Simulation summary

## HfPtCuIn (F-43m)
PET-OMAD-S (machine-learned potential) results
Hill shear modulus: 38.26 GPa
aggregate Young's modulus Y (VRH): 106.0 GPa
C<sub>11</sub>: 172.9 GPa
C<sub>12</sub>: 144.3 GPa
C<sub>44</sub>: 72.05 GPa
Poisson's ratio from the Hill-averaged bulk and shear moduli: 0.385

## kawazulite (Bi<sub>2</sub>Te<sub>2</sub>Se), +5.4% shear strain between [11-20] and [1-100]
rev-vdW-DF2 results
remark: doubtful: the gap is so narrow that the bands may be crossed or inverted
computed bandgap energy: 0.07 eV
experimental value: unstrained Bi2Te2Se (kawazulite, rhombohedral tetradymite-type, R-3m): band gap 0.28 eV (295 K, infrared transmission)

## Hg<sub>5</sub>S<sub>4</sub>Te (R3m)
r²SCAN results
volume per atom: 27.8 Å³/atom

## BaAl<sub>2</sub>SiSe<sub>6</sub> (P1), +2.4% biaxial strain in the (010) plane, other dimensions held
evGW0@PBEsol results
computed bandgap energy: 3.90 eV

## RuAu (P4/nmm)
WC results
average DOS within approximately ±0.2 eV of the Fermi level: 0.827 states/eV per atom
⟨v<sub>F</sub>⟩: 4.098 10⁵ m/s

## MnFe (Pmmn)
MACE-MPA-0 (machine-learned potential) results
volume per atom: 10.4 Å³/atom

## InAl<sub>3</sub>Sb<sub>4</sub> (Pmm2), +1.6% uniaxial strain along [100], other dimensions held
LDA results
computed bandgap energy: 0.78 eV

## Sc<sub>2</sub>GaAlN<sub>4</sub> (P3m1)
PBEsol results
Debye temperature from elastic constants: 569.6 K

## Cs<sub>2</sub>ZnO<sub>2</sub> (Ibam)
PBEsol results
computed direct band gap: 2.145 eV

## MgCd<sub>2</sub>PClI<sub>2</sub> (Pm)
EV93 results
electron effective mass m*: 0.30 m₀

## BaSrTeBr<sub>2</sub> (P2/m)
MACE-MPA-0+D3(BJ) (machine-learned potential) results
compression modulus: 16 GPa

## Ta3Nb5Pt2 (Amm2)
BEEF-vdW results
volume per atom: 17.7 Å³/atom